DFT results

At the r2SCAN meta-GGA level, VNbCN (space group P3m1) shows a heat of formation of -0.87 eV per atom.
According to DFT-LDA, CuGaTi2Se6 (space group P4/mmm) (remark: doubtful: it includes the strain energy of another functional's geometry) has a heat of formation of -0.17 eV per atom.
At the SCAN level, trigonal MgZn3S2Se2 (space group P3m1, no. 156) (remark: doubtful: it includes the strain energy of another functional's geometry) shows a heat of formation of -1.00 eV per atom.
According to vdW-DF-cx, trigonal NiRhCo2 (space group P3m1, no. 156) (remark: doubtful: it includes the strain energy of another functional's geometry) has a heat of formation of 0.06 eV per atom.
According to PET-OMat-S (machine-learned potential), ZrTaC2 (space group P4/mmm) has a heat of formation of -0.80 eV per atom.
At the PET-MAD-S 1.6 (machine-learned potential) level, orthorhombic In5P2As2Sb (space group Imm2, no. 44) shows a heat of formation of -0.33 eV per atom.
At the PET-MAD-S 1.6 (machine-learned potential) level, MgTe (space group P63/mmc) shows a heat of formation of -0.99 eV per atom. Measurements on MgTe (P63mc) find a formation enthalpy of -208 kJ/mol (powder, tabulated experimental enthalpy).
At the PBE+D3(BJ) level, trigonal In2Ga3AuSb6 (space group P3m1, no. 156) (remark: doubtful: it includes the strain energy of another functional's geometry) shows a heat of formation of 0.00 eV per atom.
According to revTPSS, HfWO4 (space group P4/mmm) (remark: doubtful: it includes the strain energy of another functional's geometry) has a heat of formation of -2.40 eV per atom.
According to PET-MAD-S 1.6+D3(BJ) (machine-learned potential), trigonal CdMg3S3Se (space group P3m1, no. 156) has a heat of formation of -1.45 eV per atom.
According to PET-MAD-S 1.6 (machine-learned potential), monoclinic HfTi3Si4 (space group Pm, no. 6) has a heat of formation of -0.80 eV per atom.
At the optB86b-vdW level, tetragonal PbSiGe2 (space group P-4m2, no. 115) shows a heat of formation of 0.24 eV per atom.
At the GGA-PBE level, Fe3AlB (space group Pm-3m) (remark: doubtful: it includes the strain energy of another functional's geometry) shows a heat of formation of -0.12 eV per atom.
At the r2SCAN meta-GGA level, monoclinic Pt3NiSiGe3 (space group Pm, no. 6) shows a heat of formation of -0.47 eV per atom.
According to GGA-PBEsol, TaNb5N6 (space group Imm2) has a heat of formation of -1.38 eV per atom.
According to PBE+D3, Cd6S4TeSe (space group R3) has a heat of formation of -0.64 eV per atom.